Task: estimate the DFT-PBEsol result for Ti6O [P-31m] (+3.6% uniaxial strain along [0001], other dimensions held).
Answer: D(E) averaged from about 0.2 eV below to about 0.2 eV above EF 0.835 states/eV per atom, elastic strain energy 15.79 meV atom⁻¹ and uniaxial stress σ (positive in tension) 8.982 GPa

Q: What does optB88-vdW give for intermetallic In2Al [I4/mcm]?
A: The D(E) averaged from about 0.2 eV below to about 0.2 eV above EF is 0.417 states/eV per atom.

Q: What does hybrid DFT (HSE06) give for the strontium nickel ruthenium germanide SrNiRuGe2 [I-4m2] ((001)-plane biaxial strain: +1.5%)?
A: The D(E) averaged from about 0.2 eV below to about 0.2 eV above EF is 0.257 states/eV per atom, the elastic strain energy is 5.017 meV atom⁻¹ and the mean in-plane stress σ∥ (positive = tensile) is 2.801 GPa.

Q: What does WC give for TiVN [P3m1]?
A: The D(E) averaged from about 0.2 eV below to about 0.2 eV above EF is 0.417 states/eV per atom and the ⟨vF⟩ is 2.178 10⁵ m/s.

Task: estimate the WC result for intermetallic ZnSn [C2/m].
Answer: D(E) averaged from about 0.2 eV below to about 0.2 eV above EF 0.388 states/eV per atom

Task: estimate the HISS result for intermetallic Ta2Nb2Pt [Cm].
Answer: D(E) averaged from about 0.2 eV below to about 0.2 eV above EF 0.577 states/eV per atom

Task: estimate the hybrid DFT (HSE06) result for Zr4N [Cmmm].
Answer: D(E) averaged from about 0.2 eV below to about 0.2 eV above EF 0.322 states/eV per atom

Q: What does DFT (r2SCAN) give for TaNi [P4/mmm] (on the lattice of TaPt)?
A: The D(E) averaged from about 0.2 eV below to about 0.2 eV above EF is 0.874 states/eV per atom, the ⟨vF⟩ is 4.352 10⁵ m/s, the spin polarization P close to the Fermi level is -1.07 % and the maximum spin magnetic moment on a single atom is 0.316 μ_B.

Q: What does TASK give for Ba2AgAuSb2 [P-6m2]?
A: The D(E) averaged from about 0.2 eV below to about 0.2 eV above EF is 0.018 states/eV per atom.

Q: What does WC give for hexagonal close-packed Mg (under uniaxial strain of -2.4% in the [11-20] direction)?
A: The D(E) averaged from about 0.2 eV below to about 0.2 eV above EF is 0.402 states/eV per atom, the ⟨vF⟩ is 9.306 10⁵ m/s, the isotropically averaged Drude plasma energy is 7.785 eV, the ρ × λ (directional average) is 9.503 10⁻¹⁶ Ω m², the elastic strain energy is 2.204 meV atom⁻¹ and the uniaxial stress σ (positive in tension) is -1.393 GPa.

Task: estimate the hybrid DFT (HSE06) result for CeCuGe [P63/mmc].
Answer: D(E) averaged from about 0.2 eV below to about 0.2 eV above EF 0.132 states/eV per atom, spin polarization P close to the Fermi level 46.10 % and maximum spin magnetic moment on a single atom 0.999 μ_B
Experiment gives it an ordered moment of 1.11 μB (for Ce, 1.5 K, neutron powder diffraction).

Task: estimate the rMS-RPBEl result for intermetallic Pt3CuAl2 [P3m1] ((0001)-plane biaxial strain: +1.2%).
Answer: D(E) averaged from about 0.2 eV below to about 0.2 eV above EF 0.487 states/eV per atom, elastic strain energy 3.456 meV atom⁻¹ and mean in-plane stress σ∥ (positive = tensile) 3.192 GPa

Task: estimate the WC result for intermetallic AgIn5 [P4/mmm].
Answer: D(E) averaged from about 0.2 eV below to about 0.2 eV above EF 0.440 states/eV per atom

Q: What does AM05 give for La2Pd2GeAs [P-6m2]?
A: The D(E) averaged from about 0.2 eV below to about 0.2 eV above EF is 0.580 states/eV per atom.

Task: estimate the DFT (LDA) result for intermetallic VNi5 [F-43m].
Answer: D(E) averaged from about 0.2 eV below to about 0.2 eV above EF 0.789 states/eV per atom

Q: What does r²SCAN+rVV10 give for intermetallic ZrWIr6 [P4/mmm] (lattice parameters set to TaWIr6 values)?
A: The D(E) averaged from about 0.2 eV below to about 0.2 eV above EF is 0.333 states/eV per atom.

Q: What does HSE06+D3(BJ) give for Zr2SSeTe2 [P3m1]?
A: The D(E) averaged from about 0.2 eV below to about 0.2 eV above EF is 0.179 states/eV per atom.

Task: estimate the hybrid DFT (HSE06) result for intermetallic Ta4Cu [Fmmm].
Answer: D(E) averaged from about 0.2 eV below to about 0.2 eV above EF 0.891 states/eV per atom

Q: What does DFT (r2SCAN) give for Mo2PtAu [Cmmm] (on the lattice of Nb2PtAu)?
A: The D(E) averaged from about 0.2 eV below to about 0.2 eV above EF is 0.985 states/eV per atom, the ⟨vF⟩ is 3.527 10⁵ m/s, the isotropically averaged Drude plasma energy is 5.648 eV and the ρ × λ (directional average) is 7.768 10⁻¹⁶ Ω m².

Task: estimate the DFT-PBEsol result for L12 MnNi3 [Pm-3m] (-1% uniaxial strain along [110]).
Answer: D(E) averaged from about 0.2 eV below to about 0.2 eV above EF 1.142 states/eV per atom, ⟨vF⟩ 2.371 10⁵ m/s, spin polarization P close to the Fermi level 14.72 %, maximum spin magnetic moment on a single atom 3.030 μ_B, elastic strain energy 1.023 meV atom⁻¹ and uniaxial stress σ (positive in tension) -3.049 GPa
In the lab, unstrained MnNi3 (Pm-3m) shows an ordered moment of 3.2 μB (for Mn, ordered alloy).

Task: estimate the hybrid DFT (HSE06) result for Zr2PtPdAl2 [P-6m2].
Answer: D(E) averaged from about 0.2 eV below to about 0.2 eV above EF 0.489 states/eV per atom

Q: What does DFT-PBEsol give for anti-CdI2-type Ti2O [P-3m1] (under uniaxial strain of -1% in the [1-100] direction)?
A: The D(E) averaged from about 0.2 eV below to about 0.2 eV above EF is 0.363 states/eV per atom, the ⟨vF⟩ is 3.719 10⁵ m/s, the elastic strain energy is 1.043 meV atom⁻¹ and the uniaxial stress σ (positive in tension) is -2.791 GPa.

Q: What does DFT (r2SCAN) give for intermetallic VCrIr3Mn3 [P-6m2] (under uniaxial strain of -2% in the [11-20] direction)?
A: The D(E) averaged from about 0.2 eV below to about 0.2 eV above EF is 1.241 states/eV per atom, the elastic strain energy is 6.705 meV atom⁻¹ and the uniaxial stress σ (positive in tension) is -8.946 GPa.

Task: estimate the DFT-PBEsol result for intermetallic Y3PdAg2 [P-3m1].
Answer: D(E) averaged from about 0.2 eV below to about 0.2 eV above EF 0.673 states/eV per atom, isotropic shear modulus μ (Hill approximation) 32.35 GPa, Young's modulus E in the Hill approximation 86.02 GPa, single-crystal elastic constant C11 128.8 GPa, single-crystal elastic constant C12 65.37 GPa and single-crystal elastic constant C13 58.28 GPa

Q: What does r²SCAN+SOC give for intermetallic ZnPd2Cu [Fm-3m]?
A: The D(E) averaged from about 0.2 eV below to about 0.2 eV above EF is 0.164 states/eV per atom and the ⟨vF⟩ is 10.08 10⁵ m/s.

Q: What does r²SCAN+rVV10 give for the niobium indium carbide Nb2InC [R-3m] (lattice parameters set to Zr2InC values)?
A: The D(E) averaged from about 0.2 eV below to about 0.2 eV above EF is 0.601 states/eV per atom and the ⟨vF⟩ is 3.891 10⁵ m/s.

Q: What does optB88-vdW give for intermetallic CrIr5 [P-62m]?
A: The D(E) averaged from about 0.2 eV below to about 0.2 eV above EF is 0.909 states/eV per atom.

Task: estimate the DFT (LDA) result for Ti2Pt2NiCuAl2 [P-4m2] (at 10 GPa).
Answer: D(E) averaged from about 0.2 eV below to about 0.2 eV above EF 0.620 states/eV per atom

Task: estimate the PBEsol+SOC result for intermetallic NbAg2Cu [P4/mmm] (remark: doubtful: a missing or small moment may come from starting with too little spin, or none).
Answer: D(E) averaged from about 0.2 eV below to about 0.2 eV above EF 2.045 states/eV per atom

Task: estimate the hybrid DFT (HSE06) result for Ti2Au2NiCuZn2 [P-4m2].
Answer: D(E) averaged from about 0.2 eV below to about 0.2 eV above EF 0.476 states/eV per atom

Q: What does SCAN+rVV10 give for BaLaSi2Ge2 [P-3m1]?
A: The D(E) averaged from about 0.2 eV below to about 0.2 eV above EF is 0.446 states/eV per atom.

Q: What does rev-vdW-DF2 give for BaYNi2Si2 [P4mm]?
A: The D(E) averaged from about 0.2 eV below to about 0.2 eV above EF is 0.644 states/eV per atom.